Simulation summary

We ran r2SCAN+D3(BJ) on HgZn2S3 (P3m1) and found that its mean atomic volume is 21.2 Å3/atom.
When wurtzite indium phosphide (P6_3mc) is calculated with DFT-PBEsol, the mean atomic volume is 25.4 Å3/atom. When InP (F-43m) is measured, the volume is 25.27 Å³/atom (diffraction).